First-principles data

Crystal	Case	Functional	Remark	Calculated lowest direct bandgap [eV]	measured
B20 RuGe	-2% uniaxial strain along [001]	DFT-HSE06	doubtful	0.584	unstrained RuGe (B20 cubic, P213): band gap 0.15 eV (ceramic, electrical resistivity)